Relaxed structures from a DFT study of interstitial Pd in GaP (F-43m)

They can include metastable forms and reference structures, such as a clean host or a free molecule. Learned potentials proposed many of the starting structures, and made any amorphous part.

A periodic cell (Ga27P27Pd), relaxed in r2SCAN:
55
Lattice="-8.178 0 8.178 0 8.178 8.178 -8.178 8.178 0" pbc="T T T"
Ga -2.676 5.393 2.725
Ga -5.441 8.157 2.732
P -9.522 9.52 4.032
P -4.09 4.078 4.053
P -6.823 6.8 4.072
Ga -2.67 2.751 5.36
Ga -5.452 5.442 5.425
Ga -0.041 5.393 5.362
Ga -8.179 8.171 5.426
P -12.22 9.652 6.72
P -6.839 4.098 6.779
P -9.546 6.813 6.783
P -4.096 6.806 6.79
P -6.823 9.537 6.791
P -9.54 12.254 6.782
Pd -13.408 7.95 7.927
Ga -5.443 2.765 8.121
Ga -2.735 5.439 8.145
Ga -8.189 5.458 8.149
Ga -0.054 8.155 8.125
Ga -10.861 8.189 8.152
Ga -5.464 8.172 8.152
Ga -8.186 10.899 8.156
Ga -5.476 13.582 8.163
P -9.53 4.06 9.5
P -6.827 6.812 9.52
P -14.988 9.525 9.492
P -4.102 9.532 9.517
P -9.546 9.55 9.528
P -12.274 12.27 9.521
P -6.838 12.256 9.531
P -9.56 14.978 9.514
P -12.208 6.757 9.617
Ga -8.161 2.703 10.846
Ga -5.461 5.452 10.878
Ga -8.192 8.178 10.879
Ga -2.74 8.166 10.873
Ga -10.915 10.911 10.885
Ga -5.464 10.899 10.878
Ga -8.193 13.633 10.884
P -9.549 6.806 12.237
P -12.268 9.542 12.249
P -6.842 9.551 12.232
P -14.992 12.237 12.219
P -9.556 12.273 12.248
P -12.28 14.991 12.24
Ga -10.915 8.17 13.603
Ga -5.477 8.186 13.553
Ga -13.634 10.899 13.608
Ga -8.198 10.908 13.604
Ga -10.923 13.637 13.61
P -15.11 14.935 14.901
P -9.566 9.545 14.96
P -12.281 12.264 14.968
Ga -10.926 10.899 16.325

A periodic cell (Ga27P27Pd, charge +2), relaxed in r2SCAN with forces of up to 0.22 eV/Å left:
55
Lattice="-8.178 0 8.178 0 8.178 8.178 -8.178 8.178 0" pbc="T T T"
Ga -5.482 5.451 0.06
Ga -2.649 0.122 2.655
Ga -5.44 2.72 2.724
Ga -8.163 5.442 2.726
Ga -2.719 5.432 2.72
Ga -5.436 8.148 2.722
P -4.08 4.059 4.082
P -6.797 6.782 4.079
P -9.499 9.54 4.103
Ga -5.439 0.086 5.441
Ga -8.166 2.718 5.448
Ga -2.721 2.72 5.441
Ga -5.44 5.431 5.442
Ga -10.83 5.45 5.409
Ga -8.156 8.146 5.439
Ga -2.717 8.148 5.439
Ga -5.443 10.807 5.446
Ga -0.058 5.45 5.484
P -6.799 4.057 6.802
P -9.519 6.785 6.807
P -4.075 6.782 6.799
P -12.243 9.507 6.821
P -6.814 9.486 6.819
P -9.545 12.213 6.83
Ga -8.23 0.117 8.233
Ga -10.889 2.731 8.18
Ga -8.162 5.429 8.163
Ga -2.722 5.444 8.165
Ga -10.884 8.144 8.172
Ga -5.434 8.145 8.159
Ga -13.624 10.896 8.167
Ga -8.168 10.866 8.171
P -9.53 4.071 9.532
P -12.25 6.785 9.537
P -6.805 6.785 9.521
P -9.527 9.498 9.53
P -4.098 9.537 9.508
P -12.236 12.214 9.521
P -6.825 12.215 9.548
P -9.53 14.961 9.535
P -14.964 9.536 9.562
Ga -5.403 5.452 10.829
Ga -8.171 2.738 10.888
Ga -8.169 8.145 10.886
Ga -10.886 10.865 10.889
P -12.14 14.993 12.141
P -12.243 9.493 12.248
P -6.819 9.509 12.246
P -9.519 12.215 12.24
P -9.533 6.784 12.252
P -14.971 12.217 12.273
Pd -13.609 13.875 13.627
P -9.559 9.537 14.967
P -12.269 12.214 14.976
P -15.097 14.993 15.098

A periodic cell (Ga64P64Pd, charge +2), relaxed in r2SCAN with forces of up to 0.12 eV/Å left:
129
Lattice="-10.904 0 10.904 0 10.904 10.904 -10.904 10.904 0" pbc="T T T"
Ga -2.723 0.003 2.727
Ga -5.454 2.727 2.728
Ga -2.736 5.443 2.718
Ga -8.176 5.468 2.727
Ga -10.905 8.184 2.726
P -4.092 4.086 4.092
P -6.811 6.824 4.092
P -9.54 9.545 4.086
P -12.266 12.271 4.088
Ga -8.175 2.727 5.45
Ga -5.454 5.458 5.449
Ga -8.181 8.188 5.445
Ga -10.904 10.91 5.441
Ga -5.453 0.009 5.45
Ga -2.725 2.728 5.451
Ga -10.895 16.352 5.466
P -6.81 4.085 6.811
P -9.531 6.794 6.789
P -4.092 6.82 6.81
P -12.275 9.549 6.797
P -6.814 9.543 6.816
P -14.993 12.27 6.814
P -9.551 12.299 6.787
P -12.273 14.995 6.817
Ga -10.888 8.185 8.109
Ga -8.117 11.033 8.123
Ga -8.176 0.003 8.18
Ga -5.452 2.728 8.178
Ga -8.185 5.442 8.167
Ga -13.624 5.474 8.183
Ga -2.726 5.465 8.177
Ga -5.446 8.192 8.179
Ga -13.639 10.899 8.168
Ga -10.901 13.652 8.173
P -9.45 9.551 9.394
P -9.537 4.07 9.527
P -6.792 6.776 9.522
P -15.009 9.549 9.531
P -4.086 9.542 9.541
P -17.719 12.27 9.541
P -12.282 12.271 9.523
P -14.989 14.994 9.534
P -9.544 14.998 9.541
P -12.267 17.722 9.541
P -12.251 6.835 9.554
P -6.785 12.302 9.556
Ga -10.904 0.003 10.903
Ga -8.179 2.727 10.905
Ga -10.907 5.406 10.898
Ga -19.081 8.184 10.902
Ga -13.697 8.185 10.917
Ga -8.061 8.215 10.852
Ga -2.722 8.183 10.905
Ga -16.366 10.909 10.903
Ga -5.434 10.916 10.903
Ga -10.908 11.037 10.912
Ga -2.731 13.625 10.899
Ga -13.633 13.651 10.905
Ga -8.169 13.663 10.902
Ga -16.34 16.351 10.912
Ga -10.902 16.37 10.905
Ga -5.464 16.354 10.9
Pd -10.597 8.569 11.207
P -12.279 4.071 12.27
P -9.522 6.731 12.281
P -15.017 6.795 12.275
P -17.721 9.545 12.268
P -6.792 9.554 12.274
P -20.446 12.269 12.265
P -15.019 12.299 12.256
P -9.527 12.291 12.28
P -4.087 12.269 12.273
P -17.718 14.995 12.263
P -12.265 14.997 12.263
P -6.815 14.997 12.277
P -14.988 17.719 12.267
P -9.539 17.726 12.268
P -12.266 20.447 12.267
P -12.413 9.555 12.356
Ga -10.902 2.727 13.629
Ga -16.362 8.188 13.626
Ga -19.084 10.912 13.628
Ga -8.18 10.904 13.627
Ga -16.367 13.653 13.641
Ga -10.905 13.663 13.638
Ga -13.63 16.362 13.631
Ga -16.342 19.087 13.632
Ga -10.958 8.22 13.745
Ga -13.688 11.035 13.696
Ga -19.037 16.346 13.676
P -12.283 6.777 15.012
P -14.992 9.542 14.995
P -9.532 9.555 15.014
P -17.72 12.269 14.991
P -12.251 12.303 15.023
P -6.819 12.263 14.988
P -20.447 14.994 14.993
P -14.994 15.001 14.998
P -9.53 14.998 14.993
P -17.705 17.735 15.006
P -12.268 17.718 14.989
P -14.993 20.451 14.994
Ga -19.071 13.653 16.345
Ga -10.907 16.354 16.343
Ga -13.633 19.086 16.346
Ga -13.628 8.191 16.361
Ga -16.354 10.931 16.359
Ga -10.904 10.916 16.374
Ga -13.634 13.664 16.378
Ga -16.347 16.372 16.365
Ga -19.08 19.087 16.369
P -12.266 9.542 17.722
P -14.989 12.272 17.723
P -9.534 12.269 17.72
P -17.713 15.001 17.717
P -12.262 15.007 17.73
P -20.445 17.72 17.723
P -14.987 17.728 17.724
P -17.717 20.451 17.718
Ga -10.902 8.183 19.086
Ga -13.629 10.911 19.083
Ga -10.907 13.625 19.076
Ga -16.333 13.664 19.078
Ga -19.08 16.362 19.081
Ga -16.366 19.086 19.078
P -12.267 12.266 20.444
P -14.981 15.007 20.45
P -17.722 17.718 20.443
P -20.444 20.447 20.445

A periodic cell (Ga64P64Pd), relaxed in r2SCAN:
129
Lattice="-10.904 0 10.904 0 10.904 10.904 -10.904 10.904 0" pbc="T T T"
Ga -0.018 0.018 0.018
Ga -2.72 2.72 0.001
Ga -8.159 8.167 0.032
Ga -5.386 5.383 0.058
Ga -2.724 0.001 2.723
Ga -5.454 2.725 2.729
Ga -0.001 2.721 2.72
Ga -8.178 5.452 2.727
Ga -10.904 8.179 2.725
Ga -5.452 8.178 2.728
Ga -8.177 10.906 2.727
P -4.089 4.09 4.089
P -6.818 6.816 4.09
P -9.543 9.543 4.088
P -12.266 12.265 4.09
Ga -5.408 0.034 5.407
Ga -8.175 2.73 5.449
Ga -0.055 5.388 5.389
Ga -2.729 2.724 5.453
Ga -10.905 5.453 5.45
Ga -5.453 5.455 5.452
Ga -13.63 8.175 5.453
Ga -8.181 8.181 5.453
Ga -2.729 8.178 5.45
Ga -10.902 10.904 5.455
P -6.816 4.092 6.816
P -9.543 6.816 6.815
P -4.09 6.816 6.817
P -12.27 9.541 6.814
P -6.816 9.543 6.816
P -14.986 12.271 6.815
P -9.54 12.271 6.815
P -12.278 14.979 6.817
Ga -8.173 0.042 8.165
Ga -10.907 2.728 8.179
Ga -5.451 2.728 8.175
Ga -13.629 5.453 8.174
Ga -8.18 5.455 8.179
Ga -2.728 5.452 8.178
Ga -16.323 8.18 8.193
Ga -10.906 8.181 8.178
Ga -5.454 8.181 8.18
Ga -0.035 8.172 8.157
Ga -13.629 10.905 8.179
Ga -8.18 10.907 8.178
Ga -2.728 10.908 8.177
Ga -10.906 13.628 8.181
Ga -8.183 16.317 8.184
P -9.543 4.09 9.541
P -12.269 6.816 9.539
P -6.815 6.816 9.542
P -9.541 9.542 9.541
P -4.088 9.542 9.541
P -17.714 12.278 9.546
P -12.269 12.267 9.542
P -6.816 12.271 9.539
P -14.994 14.993 9.54
P -9.552 14.989 9.549
P -12.272 17.715 9.543
P -14.987 9.554 9.552
Ga -8.181 2.727 10.905
Ga -10.904 5.456 10.903
Ga -5.451 5.452 10.904
Ga -13.628 8.181 10.904
Ga -8.178 8.18 10.904
Ga -2.725 8.179 10.903
Ga -16.357 10.911 10.906
Ga -10.906 10.905 10.904
Ga -5.456 10.904 10.901
Ga -13.63 13.633 10.905
Ga -8.182 13.629 10.903
Ga -10.908 16.359 10.905
P -12.267 4.091 12.267
P -14.981 6.816 12.276
P -9.54 6.816 12.268
P -12.269 9.544 12.268
P -6.815 9.541 12.269
P -17.71 9.552 12.276
P -20.445 12.267 12.27
P -14.995 12.273 12.268
P -9.544 12.268 12.267
P -4.091 12.265 12.266
P -17.72 14.993 12.264
P -12.271 14.998 12.269
P -6.818 14.978 12.278
P -14.994 17.722 12.265
P -9.546 17.714 12.271
P -12.27 20.444 12.27
Ga -13.631 5.456 13.63
Ga -8.175 5.453 13.628
Ga -10.905 8.18 13.627
Ga -5.454 8.176 13.629
Ga -13.631 10.911 13.629
Ga -8.18 10.906 13.627
Ga -16.358 13.634 13.631
Ga -10.907 13.633 13.628
Ga -13.633 16.361 13.631
P -12.277 6.816 14.981
P -14.991 9.543 14.991
P -9.556 9.558 14.982
P -17.718 12.266 14.992
P -12.27 12.273 14.993
P -6.815 12.271 14.985
P -20.439 14.975 14.976
P -14.995 14.997 14.994
P -9.542 14.993 14.992
P -17.72 17.719 14.993
P -12.265 17.721 14.993
P -14.981 20.438 14.981
Ga -8.196 8.185 16.319
Ga -16.355 10.904 16.354
Ga -10.91 10.912 16.355
Ga -19.078 13.629 16.356
Ga -13.633 13.634 16.356
Ga -16.359 16.359 16.357
P -20.547 17.664 17.634
P -12.28 9.554 17.709
P -14.993 12.267 17.717
P -9.551 12.282 17.709
P -17.717 14.991 17.716
P -12.266 14.994 17.718
P -14.995 17.718 17.718
P -17.677 20.523 17.665
Pd -18.98 18.896 19.012
Ga -16.356 13.629 19.078
P -12.269 12.268 20.445
P -14.975 14.974 20.438
P -20.468 20.477 20.463
P -17.632 17.65 20.554

A periodic cell (Ga27P27Pd, charge +2), relaxed in r2SCAN with forces of up to 0.29 eV/Å left:
55
Lattice="-8.178 0 8.178 0 8.178 8.178 -8.178 8.178 0" pbc="T T T"
Ga -2.676 2.682 0.014
Ga -5.422 5.429 0.023
Ga -8.141 8.14 0.021
Ga -5.41 2.686 2.748
Ga -8.149 5.429 2.749
Ga -2.687 5.399 2.748
Ga -10.863 8.143 2.74
Ga -5.42 8.152 2.748
Ga -8.135 10.855 2.74
P -4.047 4.032 4.107
P -6.763 6.749 4.104
P -9.511 9.5 4.1
Ga -8.112 8.166 5.409
Ga -8.139 2.681 5.476
Ga -10.883 5.449 5.471
Ga -5.407 5.4 5.466
Ga -13.596 8.142 5.482
Ga -2.68 8.15 5.479
Ga -10.872 10.859 5.47
Ga -8.14 13.61 5.481
P -6.68 9.526 6.744
P -6.76 4.022 6.822
P -9.492 6.743 6.842
P -4.045 6.755 6.821
P -12.231 9.493 6.836
P -9.522 12.227 6.826
Ga -8.135 5.34 8.201
Ga -10.929 8.167 8.247
Ga -5.351 8.162 8.18
Pd -8.164 8.366 8.225
Ga -13.596 10.857 8.2
Ga -8.15 10.965 8.2
Ga -10.869 13.612 8.206
P -12.261 12.25 9.549
P -9.509 4.021 9.573
P -12.241 6.748 9.585
P -6.784 6.742 9.559
P -14.953 9.488 9.559
P -4.038 9.505 9.568
P -6.774 12.22 9.574
P -9.5 14.947 9.562
P -9.612 9.547 9.681
Ga -13.589 13.619 10.946
Ga -8.172 8.169 10.994
Ga -10.937 11.013 10.999
P -9.518 6.751 12.297
P -12.229 9.493 12.295
P -6.764 9.499 12.297
P -14.975 12.243 12.27
P -9.49 12.251 12.325
P -12.23 14.963 12.29
Ga -13.537 10.995 13.601
P -9.495 9.492 15.013
P -12.206 12.246 15.038
P -14.957 14.947 15.02

A periodic cell (Ga27P27Pd, charge +2), relaxed in r2SCAN with forces of up to 0.11 eV/Å left:
55
Lattice="-8.178 0 8.178 0 8.178 8.178 -8.178 8.178 0" pbc="T T T"
Ga -0.015 0.008 0.024
Ga -2.735 0 2.734
Ga -5.445 2.752 2.716
Ga -8.188 10.892 2.825
Ga -2.84 5.581 2.89
Ga -5.58 8.272 2.856
P -4.115 4.083 4.13
P -6.86 6.798 4.13
P -9.574 9.527 4.12
Ga -5.455 0.038 5.441
Ga -8.174 2.762 5.439
Ga -2.737 2.747 5.481
Ga -5.468 5.478 5.483
Ga -0.029 5.467 5.471
Ga -8.226 8.187 5.493
Ga -2.752 8.194 5.47
Ga -5.551 10.893 5.463
P -6.819 4.092 6.819
P -9.579 6.817 6.846
P -4.095 6.819 6.828
P -6.851 9.526 6.846
P -12.297 9.571 6.819
P -9.555 12.28 6.828
Ga -5.47 2.756 8.2
Ga -8.139 5.489 8.185
Ga -2.74 5.465 8.191
Ga -5.466 8.18 8.187
Ga -10.937 8.265 8.198
Ga -2.729 10.768 8.166
Ga -8.206 10.925 8.187
Ga -5.595 13.714 8.234
Pd -11.288 5.058 8.629
P -9.418 4.006 9.506
P -9.551 14.993 9.547
P -6.815 6.833 9.563
P -12.351 6.96 9.588
P -4.106 9.509 9.556
P -15.025 9.559 9.552
P -9.557 9.572 9.558
P -12.286 12.281 9.553
P -6.842 12.264 9.553
Ga -5.466 5.468 10.914
Ga -8.177 8.227 10.896
Ga -10.933 10.934 10.913
Ga -8.205 13.646 10.912
P -9.522 6.854 12.279
P -12.279 9.562 12.3
P -6.814 9.568 12.261
P -15.012 12.285 12.284
P -9.552 12.269 12.263
P -12.287 15.006 12.266
Ga -10.919 13.654 13.595
P -12.26 12.208 14.9
P -9.505 9.52 14.961
P -15.015 15.028 14.965

A periodic cell (Ga64P64Pd), relaxed in r2SCAN:
129
Lattice="-10.904 0 10.904 0 10.904 10.904 -10.904 10.904 0" pbc="T T T"
Ga -5.46 5.458 0.003
Ga -8.18 8.18 -0.002
Ga -0.003 2.728 2.723
Ga -8.183 5.456 2.727
Ga -2.725 5.452 2.725
Ga -5.454 8.18 2.724
P -4.09 4.089 4.085
P -6.814 6.816 4.087
P -9.519 9.532 4.063
P -12.268 12.275 4.074
Ga -2.724 2.731 5.447
Ga -5.452 5.453 5.448
Ga -8.175 8.176 5.45
Ga -10.841 10.95 5.382
Ga -5.461 0.01 5.452
Ga -8.184 2.732 5.452
Ga -10.912 5.46 5.457
Ga -2.729 8.181 5.452
Ga -5.451 10.904 5.452
Ga -8.18 13.631 5.451
P -12.209 9.657 6.745
P -6.815 4.091 6.811
P -9.539 6.818 6.812
P -4.092 6.816 6.814
P -6.817 9.542 6.813
P -15.004 12.284 6.805
P -9.531 12.274 6.811
P -12.269 14.996 6.814
Pd -13.41 7.957 7.962
Ga -8.181 0.004 8.175
Ga -5.457 2.73 8.175
Ga -8.176 5.454 8.171
Ga -2.729 5.455 8.178
Ga -10.854 8.195 8.186
Ga -5.454 8.181 8.177
Ga -0.003 8.182 8.178
Ga -13.615 10.947 8.155
Ga -8.176 10.908 8.177
Ga -10.902 13.633 8.173
Ga -5.454 13.63 8.177
Ga -8.18 16.355 8.173
P -9.521 4.069 9.529
P -6.818 6.817 9.538
P -14.995 9.547 9.536
P -4.09 9.543 9.539
P -17.716 12.264 9.537
P -12.262 12.281 9.546
P -6.816 12.27 9.54
P -14.995 14.993 9.54
P -9.541 14.993 9.538
P -12.268 17.72 9.541
P -9.533 9.56 9.554
P -12.198 6.755 9.653
Ga -10.838 5.388 10.948
Ga -5.452 5.456 10.9
Ga -13.615 8.163 10.936
Ga -8.176 8.182 10.903
Ga -2.728 8.181 10.903
Ga -16.356 10.908 10.9
Ga -10.909 10.913 10.908
Ga -5.454 10.907 10.902
Ga -0.004 10.905 10.9
Ga -19.073 13.622 10.901
Ga -13.631 13.632 10.904
Ga -8.179 13.632 10.905
Ga -2.729 13.629 10.902
Ga -10.904 16.356 10.902
P -12.267 4.078 12.272
P -15.002 6.81 12.276
P -9.53 6.816 12.271
P -17.714 9.54 12.258
P -12.262 9.55 12.275
P -6.817 9.546 12.265
P -20.446 12.267 12.263
P -14.993 12.264 12.261
P -9.545 12.273 12.269
P -4.093 12.27 12.265
P -17.719 14.995 12.264
P -12.268 14.994 12.263
P -6.821 14.997 12.268
P -14.993 17.72 12.266
P -9.542 17.721 12.262
P -12.268 20.446 12.267
Ga -8.18 5.457 13.627
Ga -10.904 8.178 13.629
Ga -5.455 8.182 13.623
Ga -19.07 10.905 13.615
Ga -13.63 10.907 13.628
Ga -8.18 10.91 13.628
Ga -2.729 10.908 13.623
Ga -16.357 13.621 13.617
Ga -10.907 13.636 13.632
Ga -5.457 13.632 13.627
Ga -13.627 16.358 13.624
Ga -10.905 19.08 13.623
P -12.27 6.817 14.992
P -14.993 9.543 14.99
P -9.541 9.542 14.989
P -17.718 12.267 14.991
P -12.268 12.266 14.991
P -6.821 12.274 14.993
P -20.445 14.994 14.988
P -14.985 14.973 14.97
P -9.547 15.001 14.996
P -17.728 17.721 14.977
P -12.268 17.721 14.987
P -15.012 20.465 14.979
Ga -16.404 16.294 16.285
Ga -13.645 19.097 16.3
Ga -10.906 5.454 16.354
Ga -8.182 8.177 16.352
Ga -10.904 10.905 16.352
Ga -13.627 13.628 16.354
P -15.107 17.662 17.645
P -12.268 9.544 17.717
P -14.993 12.27 17.717
P -9.543 12.266 17.716
P -17.727 14.982 17.714
P -12.27 14.991 17.717
P -20.448 17.721 17.718
P -17.734 20.455 17.709
Ga -13.632 10.907 19.081
Ga -10.906 13.629 19.074
Ga -13.643 16.31 19.091
Ga -16.396 19.068 19.06
P -12.268 12.271 20.442
P -17.732 17.714 20.449
P -20.446 20.447 20.444
P -15.009 14.987 20.458

A periodic cell (Ga27P27Pd), relaxed in r2SCAN with forces of up to 0.11 eV/Å left:
55
Lattice="-8.178 0 8.178 0 8.178 8.178 -8.178 8.178 0" pbc="T T T"
Ga -5.422 2.743 2.748
Ga -8.152 5.479 2.736
Ga -10.87 8.189 2.737
Ga -5.493 8.041 2.807
P -4.064 4.109 4.109
P -9.514 9.557 4.097
P -6.845 6.808 4.168
Ga -10.865 10.924 5.449
Ga -8.152 2.729 5.48
Ga -10.895 5.509 5.508
Ga -5.408 5.484 5.472
Ga -13.604 8.188 5.455
Ga -8.186 8.226 5.51
P -6.85 4.178 6.796
P -4.04 6.823 6.835
P -12.254 9.578 6.785
P -6.772 9.553 6.843
P -9.479 12.264 6.81
P -9.56 6.885 6.882
Ga -5.495 2.822 8.033
Ga -10.868 2.736 8.194
Ga -13.6 5.449 8.194
Ga -8.188 5.511 8.217
Ga -5.409 8.189 8.197
Ga -8.124 10.918 8.196
Ga -10.827 13.643 8.156
Ga -10.935 8.265 8.258
P -15.048 9.54 9.507
P -12.204 12.363 9.519
P -9.504 15.005 9.547
P -9.518 4.103 9.561
P -12.254 6.787 9.576
P -6.776 6.834 9.561
P -9.461 9.574 9.585
P -4.055 9.557 9.562
P -6.786 12.284 9.571
Pd -12.755 10.081 10.083
Ga -10.869 5.456 10.925
Ga -8.129 8.183 10.928
Ga -16.332 10.908 10.899
Ga -13.575 13.653 10.899
Ga -10.711 10.992 11.002
P -14.918 12.243 12.249
P -9.482 6.801 12.28
P -6.787 9.561 12.289
P -12.238 15.015 12.281
P -12.188 9.527 12.373
P -9.472 12.349 12.355
Ga -16.283 13.601 13.609
Ga -10.831 8.152 13.654
Ga -13.573 10.899 13.657
P -9.506 9.54 15.011
P -12.233 12.277 15.018
P -14.949 14.976 14.987
Ga -16.324 16.33 16.333

A periodic cell (Ga27P27Pd), relaxed in HSE06:
55
Lattice="-8.178 0 8.178 0 8.178 8.178 -8.178 8.178 0" pbc="T T T"
Ga -2.657 2.65 0.041
Ga -5.42 5.43 0.026
Ga -2.679 0.006 2.684
Ga -0.028 2.658 2.67
P -4.079 4.08 4.082
P -6.805 6.805 4.084
P -9.532 9.521 4.085
Ga -5.436 0.038 5.432
Ga -5.444 5.443 5.446
Ga -0.023 5.435 5.424
Ga -8.165 8.168 5.449
Ga -10.893 10.898 5.442
Ga -10.866 5.447 5.463
Ga -5.446 10.861 5.455
P -6.809 4.082 6.809
P -9.527 6.821 6.82
P -4.081 6.806 6.808
P -12.253 9.548 6.815
P -6.815 9.53 6.818
P -9.536 12.256 6.81
Ga -8.172 5.446 8.171
Ga -10.896 8.181 8.175
Ga -5.446 8.17 8.168
Ga -13.622 10.903 8.173
Ga -8.173 10.901 8.173
Ga -10.9 13.621 8.169
P -9.527 4.075 9.536
P -12.248 6.816 9.543
P -6.822 6.823 9.525
P -14.975 9.514 9.522
P -9.54 9.546 9.538
P -4.08 9.519 9.539
P -12.261 12.263 9.537
P -6.808 12.254 9.538
P -9.52 14.971 9.524
Ga -10.894 5.441 10.896
Ga -5.462 5.452 10.864
Ga -13.617 8.168 10.903
Ga -8.178 8.182 10.894
Ga -10.904 10.905 10.903
Ga -5.439 10.897 10.894
Ga -8.166 13.618 10.901
P -15.076 12.211 12.181
P -12.225 15.058 12.215
P -9.542 6.817 12.25
P -12.258 9.532 12.261
P -6.817 9.549 12.252
P -9.536 12.263 12.262
Ga -10.901 8.17 13.62
Ga -8.174 10.903 13.622
Pd -13.516 13.431 13.557
P -9.515 9.511 14.981
P -14.989 15.005 14.991
P -12.171 12.195 15.094
Ga -16.344 16.34 16.35

A periodic cell (Ga27P27Pd, charge +4), relaxed in HSE06 with forces of up to 0.13 eV/Å left:
55
Lattice="-8.178 0 8.178 0 8.178 8.178 -8.178 8.178 0" pbc="T T T"
Ga -5.415 5.414 0.104
Ga -0.105 2.673 2.615
Ga -5.446 2.736 2.734
Ga -8.159 5.44 2.749
Ga -2.754 5.426 2.733
Ga -5.456 8.147 2.752
P -4.1 4.073 4.098
P -6.812 6.788 4.094
P -9.544 9.509 4.124
Ga -5.434 0.179 5.424
Ga -2.755 2.723 5.433
Ga -5.462 5.439 5.449
Ga -0.2 5.408 5.418
Ga -8.178 2.738 5.461
Ga -10.809 5.423 5.49
Ga -8.159 8.145 5.453
Ga -2.752 8.15 5.458
Ga -5.425 10.794 5.49
P -6.813 4.071 6.807
P -9.519 6.809 6.834
P -4.1 6.782 6.802
P -6.83 9.491 6.831
P -12.229 9.521 6.873
P -9.553 12.202 6.859
Ga -5.481 2.731 8.163
Ga -8.175 5.428 8.156
Ga -2.755 5.456 8.158
Ga -10.876 8.146 8.212
Ga -5.451 8.144 8.155
Ga -0.108 8.252 8.2
Ga -8.153 10.871 8.202
Ga -2.748 10.905 8.164
P -9.574 4.093 9.508
P -6.853 6.814 9.51
P -14.964 9.501 9.538
P -4.133 9.539 9.508
P -12.231 12.206 9.54
P -9.543 14.929 9.54
P -12.253 6.808 9.566
P -9.534 9.522 9.555
P -6.826 12.233 9.562
Ga -5.472 5.437 10.716
Ga -2.695 8.258 10.785
Ga -8.182 8.164 10.908
Ga -10.887 10.875 10.936
P -9.577 6.809 12.233
P -6.844 9.55 12.241
P -12.257 9.495 12.258
P -14.982 12.112 12.288
P -9.525 12.239 12.258
P -12.152 14.965 12.285
Pd -14.027 14.004 13.264
P -9.575 9.542 14.954
P -12.291 12.267 14.966
P -14.982 14.953 15.126

A periodic cell (Ga27P27Pd, charge +1, net moment 1 μB), relaxed in HSE06 with forces of up to 0.14 eV/Å left:
55
Lattice="-8.178 0 8.178 0 8.178 8.178 -8.178 8.178 0" pbc="T T T"
Ga -5.464 5.441 0.05
Ga -2.651 0.098 2.656
Ga -5.44 2.713 2.727
Ga -2.721 5.432 2.724
Ga -5.44 8.147 2.725
P -4.082 4.068 4.085
P -6.804 6.788 4.084
P -9.503 9.542 4.1
Ga -5.437 0.062 5.438
Ga -8.16 2.717 5.443
Ga -10.841 5.445 5.42
Ga -5.442 5.431 5.445
Ga -8.161 8.148 5.447
Ga -2.722 8.146 5.442
Ga -5.441 10.827 5.445
Ga -10.902 10.891 5.442
Ga -0.046 5.442 5.466
P -6.802 4.068 6.805
P -9.525 6.792 6.811
P -4.08 6.788 6.807
P -12.245 9.512 6.82
P -6.811 9.504 6.815
P -9.538 12.222 6.819
Ga -8.218 0.089 8.221
Ga -10.873 2.715 8.186
Ga -8.162 5.434 8.163
Ga -10.889 8.145 8.174
Ga -5.444 8.147 8.164
Ga -13.618 10.895 8.162
Ga -8.171 10.867 8.174
Ga -10.898 13.611 8.162
P -9.529 4.083 9.532
P -12.251 6.793 9.541
P -6.809 6.792 9.527
P -9.531 9.506 9.534
P -4.096 9.54 9.509
P -12.242 12.226 9.526
P -6.816 12.223 9.542
P -9.527 14.962 9.531
P -14.959 9.537 9.552
Ga -5.414 5.447 10.839
Ga -8.179 2.72 10.875
Ga -8.172 8.146 10.891
Ga -10.891 10.869 10.894
Ga -8.161 13.61 10.903
P -6.817 9.514 12.247
P -9.524 12.228 12.247
P -12.157 15.017 12.156
P -9.536 6.792 12.254
P -12.248 9.503 12.252
P -14.992 12.216 12.252
Pd -13.598 13.815 13.612
P -9.549 9.537 14.962
P -12.25 12.213 14.999
P -15.073 15.003 15.076

A periodic cell (Ga27P27Pd, charge +3, net moment 1 μB), relaxed in HSE06 with forces of up to 0.13 eV/Å left:
55
Lattice="-8.178 0 8.178 0 8.178 8.178 -8.178 8.178 0" pbc="T T T"
Ga -0.094 0.097 0.036
Ga -5.438 5.421 0.088
Ga -2.689 0.098 2.63
Ga -0.081 2.697 2.644
Ga -5.452 2.73 2.734
Ga -8.163 5.439 2.746
Ga -2.748 5.429 2.732
Ga -5.456 8.145 2.742
P -4.098 4.068 4.093
P -6.813 6.791 4.095
P -9.536 9.521 4.115
Ga -5.45 0.151 5.442
Ga -2.749 2.72 5.435
Ga -5.46 5.433 5.446
Ga -8.176 2.732 5.459
Ga -10.821 5.423 5.473
Ga -0.173 5.446 5.468
Ga -8.168 8.145 5.452
Ga -2.755 8.15 5.455
Ga -5.433 10.804 5.48
P -6.813 4.071 6.809
P -9.525 6.8 6.83
P -4.103 6.781 6.806
P -6.831 9.494 6.826
P -12.235 9.511 6.855
P -9.558 12.195 6.852
Ga -5.475 2.721 8.16
Ga -8.178 5.427 8.161
Ga -2.749 5.449 8.162
Ga -10.882 8.142 8.205
Ga -5.452 8.15 8.156
Ga -8.159 10.867 8.201
P -9.575 4.088 9.513
P -6.84 6.806 9.509
P -14.972 9.517 9.55
P -4.128 9.544 9.509
P -12.238 12.195 9.531
P -9.545 14.938 9.538
P -12.257 6.8 9.56
P -9.534 9.511 9.554
P -6.829 12.232 9.562
Ga -5.433 5.456 10.736
Ga -8.179 8.15 10.907
Ga -10.887 10.868 10.929
P -9.575 6.807 12.247
P -6.842 9.536 12.246
P -12.144 14.964 12.242
P -12.262 9.498 12.256
P -14.993 12.121 12.276
P -9.524 12.233 12.258
Pd -14.001 13.985 13.269
P -9.577 9.542 14.956
P -12.295 12.269 14.967
P -15.025 14.958 15.122
Ga -10.928 10.911 16.337
